According to PBEsol, RuNiGe4 (R-3m) (+2% biaxial strain in the (11-20) plane) has an a of 4.087 Å, a lattice parameter c of 20.52 Å, a density ρ of 7.749 g/cm^3, an average nearest-neighbor distance of 2.475 Å, a shortest Ni–X distance (X in the first shell) of 2.465 Å and a largest Ni–ligand distance in the first coordination shell of 2.516 Å.

At the r²SCAN level, TiWAl$_2$ intermetallic (Pmmm) shows an a of 2.731 Å, a lattice parameter b of 4.125 Å, a lattice parameter c of 5.497 Å, a density ρ of 7.660 g/cm^3, an average nearest-neighbor distance of 2.707 Å and a shortest Ti–X distance (X in the first shell) of 2.731 Å.

According to PBE+U, BaCo$_2$B$_2$O$_6$ (I4/mcm) has an a of 9.302 Å and a lattice parameter c of 7.327 Å.

Measurements on SrZn2Ge2 (I4/mmm) find a = 4.37, c = 10.61 Å. At the r²SCAN level, the strontium zinc germanide SrZn$_2$Ge$_2$ (I4/mmm) shows an a of 4.386 Å, a lattice parameter c of 10.55 Å, a density ρ of 5.953 g/cm^3, an average nearest-neighbor distance of 2.720 Å, a shortest Sr–X distance (X in the first shell) of 3.351 Å and a largest Sr–ligand distance in the first coordination shell of 3.429 Å.

At the PBEsol level, In$_6$P$_5$As (Cm) (under uniaxial strain of -2% in the [001] direction) shows an a of 7.213 Å, a lattice parameter b of 12.62 Å, a lattice parameter c of 7.084 Å, a density ρ of 4.988 g/cm^3, an average nearest-neighbor distance of 2.536 Å and a shortest As–X distance (X in the first shell) of 2.596 Å.

At the PBE level, Sr$_2$Ru$_2$N$_3$F$_3$ (Fmm2) shows an a of 7.683 Å, a lattice parameter c of 7.267 Å and a density ρ of 4.277 g/cm^3.

According to PBE, Sc$_6$Ni$_7$Ga$_{16}$ intermetallic (Fm-3m) has an a of 12.14 Å.

At the PBEsol level, Ge$_4$WSnO$_8$ (P2/m) shows an a of 7.037 Å, a lattice parameter b of 2.990 Å, a lattice parameter c of 9.033 Å, a density ρ of 6.301 g/cm^3, an average nearest-neighbor distance of 1.964 Å and a β (conventional cell) of 90.49 deg.

According to PBEsol, L10 NiCu (P4/mmm) has an a of 2.467 Å, a lattice parameter c of 3.548 Å, a density ρ of 9.404 g/cm^3, an average nearest-neighbor distance of 2.467 Å, a shortest Ni–X distance (X in the first shell) of 2.467 Å and a largest Ni–ligand distance in the first coordination shell of 2.488 Å.

According to PBE, CsBiSeTe (Pmm2) has an a of 4.807 Å, a lattice parameter b of 4.879 Å, a lattice parameter c of 8.798 Å, a density ρ of 4.414 g/cm^3 and an average nearest-neighbor distance of 3.071 Å.

According to PBE, the scandium indium oxide ScInO$_3$ (R32) has an a of 5.451 Å, a lattice parameter c of 14.63 Å, a density ρ of 5.500 g/cm^3, an average nearest-neighbor distance of 2.113 Å, a shortest O–X distance (X in the first shell) of 2.086 Å and a largest O–ligand distance in the first coordination shell of 2.294 Å.

According to PBEsol, Cd$_2$Sn$_2$S$_3$Se (Cm) (P = 4 GPa) has an a of 12.75 Å, a lattice parameter b of 3.955 Å, a lattice parameter c of 6.839 Å, a density ρ of 6.242 g/cm^3, an average nearest-neighbor distance of 2.706 Å and a shortest Cd–X distance (X in the first shell) of 2.628 Å.

According to PBEsol, AuAg$_3$In$_4$ intermetallic (P3m1) (under uniaxial strain of +2.4% in the [0001] direction) has an a of 3.178 Å, a lattice parameter c of 18.55 Å, a density ρ of 10.03 g/cm^3, an average nearest-neighbor distance of 2.897 Å, a shortest In–X distance (X in the first shell) of 2.887 Å and a largest In–ligand distance in the first coordination shell of 3.306 Å.

According to PBE, K4Li2AsP (Amm2) (-3% biaxial strain in the (001) plane) has an a of 5.759 Å, a lattice parameter b of 9.727 Å, a lattice parameter c of 8.174 Å, a density ρ of 2.003 g/cm^3, an average nearest-neighbor distance of 2.852 Å and a shortest Li–X distance (X in the first shell) of 2.396 Å.

At the PBE+U level, the europium silver carbide EuAg$_4$C$_4$ (P4$_2$/n) shows an a of 8.586 Å and a lattice parameter c of 4.239 Å.

According to PBEsol, Ti2CoAl3 (P4mm) (at 7.5 GPa) has an a of 2.846 Å, a lattice parameter c of 10.13 Å, a density ρ of 4.771 g/cm^3, an average nearest-neighbor distance of 2.556 Å, a shortest Ti–X distance (X in the first shell) of 2.693 Å and a largest Ti–ligand distance in the first coordination shell of 2.846 Å.

According to PBE+U, the copper vanadium oxide CuV$_4$O$_{11}$ (Cm) has an a of 15.26 Å, a lattice parameter b of 3.616 Å, a lattice parameter c of 7.374 Å and a β (conventional cell) of 104.3 deg.

In the lab, MnSb2Se4 (C2/m) shows a = 13.076, b = 3.965, c = 15.236 Å (single crystal, single-crystal X-ray diffraction, on the paper's own axes). According to rVV10, MnSb2Se4 (C2/m) (spins ferromagnetic) has an a of 13.34 Å, a lattice parameter b of 4.050 Å, a lattice parameter c of 15.40 Å, a density ρ of 5.430 g/cm^3, an average nearest-neighbor distance of 2.687 Å and a β (conventional cell) of 115.5 deg.

According to PBEsol, the indium gallium aluminum arsenide In$_2$Ga$_2$AlAs$_5$ (R3m) has an a of 4.128 Å, a lattice parameter c of 50.64 Å, a density ρ of 5.136 g/cm^3, an average nearest-neighbor distance of 2.487 Å, a shortest As–X distance (X in the first shell) of 2.443 Å and a largest As–ligand distance in the first coordination shell of 2.636 Å.

According to PBEsol, the hafnium zirconium tantalum silicide Hf$_4$ZrTa$_5$Si$_6$ (P3) (under biaxial strain of +2.4% in the (0001) plane) has an a of 7.859 Å, a lattice parameter c of 5.268 Å, a density ρ of 11.07 g/cm^3, an average nearest-neighbor distance of 2.679 Å, a shortest Ta–X distance (X in the first shell) of 2.628 Å and a largest Ta–ligand distance in the first coordination shell of 2.891 Å.

Experiment gives RbBSe3 (P21/c) a = 7.279, b = 12.385, c = 6.169 Å (X-ray diffraction, on the paper's own axes). According to r²SCAN, RbBSe$_3$ (P2$_1$/c) (under biaxial strain of +1.6% in the (100) plane) has an a of 7.289 Å, a lattice parameter b of 12.70 Å, a lattice parameter c of 6.324 Å, a density ρ of 3.908 g/cm^3, an average nearest-neighbor distance of 2.361 Å and a shortest Se–X distance (X in the first shell) of 2.050 Å.

According to PBEsol, the cadmium magnesium selenide Cd$_2$MgSe$_3$ (I-4m2) has an a of 4.282 Å, a lattice parameter c of 18.00 Å, a density ρ of 4.889 g/cm^3 and an average nearest-neighbor distance of 2.603 Å.

According to PBE+D3(BJ), InBNSb (Cm) (P = 0.5 GPa) has an a of 4.432 Å, a lattice parameter b of 5.718 Å, a lattice parameter c of 5.987 Å, a density ρ of 6.075 g/cm^3, an average nearest-neighbor distance of 1.792 Å and a shortest In–X distance (X in the first shell) of 2.277 Å.

According to r²SCAN, Ge$_2$ZrNbO$_6$ (Amm2) has an a of 8.198 Å, a lattice parameter b of 5.780 Å, a lattice parameter c of 5.816 Å, a density ρ of 5.127 g/cm^3 and an average nearest-neighbor distance of 1.925 Å.

In experiments on Bi2Se2Te (R-3m), a = 4.218, c = 29.24 Å (tetradymite type) and the density is 7.94 g/cm³ (tetradymite structure, from X-ray cell). According to PBE+D3(BJ), tetradymite-type Bi$_2$Se$_2$Te has an a of 4.228 Å, a lattice parameter c of 28.88 Å, a density ρ of 7.838 g/cm^3, an average nearest-neighbor distance of 2.946 Å, a shortest Bi–X distance (X in the first shell) of 2.877 Å and a largest Bi–ligand distance in the first coordination shell of 3.221 Å.

According to PBEsol, SnSiGe$_2$ (P31m) (under biaxial strain of -3% in the (0001) plane) has an a of 6.903 Å, a lattice parameter c of 6.878 Å, a density ρ of 5.126 g/cm^3, an average nearest-neighbor distance of 2.425 Å, a shortest Si–X distance (X in the first shell) of 2.387 Å and a largest Si–ligand distance in the first coordination shell of 2.507 Å.

According to PBE, Ga5AlN6 (R3) (-0.8% uniaxial strain along [0001]) has an a of 5.555 Å, a lattice parameter c of 15.51 Å, a density ρ of 5.524 g/cm^3, an average nearest-neighbor distance of 1.937 Å, a shortest Al–X distance (X in the first shell) of 1.906 Å and a largest Al–ligand distance in the first coordination shell of 1.910 Å.

As measured, LuTaO4 (phase not stated) at ambient pressure has a density of 9.75 g/cm³. At the r²SCAN level, lutetium orthotantalate (LuTaO$_4$) (Cmc2$_1$) (P = 10 GPa) shows an a of 3.796 Å, a lattice parameter b of 14.54 Å, a lattice parameter c of 5.249 Å, a density ρ of 9.630 g/cm^3, an average nearest-neighbor distance of 1.970 Å and a mean distance between the lutetium site and the 7 closest atoms of 2.317 Å.

At the PBEsol level, In$_5$GaBi$_6$ intermetallic (P-4m2) shows an a of 4.861 Å, a lattice parameter c of 14.47 Å, a density ρ of 9.218 g/cm^3, an average nearest-neighbor distance of 3.079 Å, a shortest Ga–X distance (X in the first shell) of 3.035 Å and a largest Ga–ligand distance in the first coordination shell of 3.035 Å.

According to PBE, the rubidium lead zinc bromide Rb$_2$PbZnBr$_6$ (P4/mmm) (P = 1.5 GPa) has an a of 5.676 Å, a lattice parameter c of 10.78 Å, a density ρ of 4.413 g/cm^3 and an average nearest-neighbor distance of 2.888 Å.

In experiments on unstrained Li3P (Na3As type, P63/mmc), the density is 1.43 g/cm³ (298 K). In experiments on unstrained Li3P (P63/mmc), a = 4.254 Å (293 K, powder X-ray diffraction). At the PBEsol level, hexagonal trilithium phosphide (under biaxial strain of +3% in the (0001) plane) shows an a of 4.356 Å, a lattice parameter c of 7.543 Å, a density ρ of 1.387 g/cm^3, an average nearest-neighbor distance of 2.510 Å, a shortest P–X distance (X in the first shell) of 2.508 Å and a largest P–ligand distance in the first coordination shell of 2.815 Å.

According to PBE, Ga2AsSb (Pmm2) (+1.2% biaxial strain in the (100) plane) has an a of 4.212 Å, a lattice parameter b of 12.91 Å, a lattice parameter c of 6.023 Å, a density ρ of 5.113 g/cm^3, an average nearest-neighbor distance of 2.569 Å and a shortest As–X distance (X in the first shell) of 2.523 Å.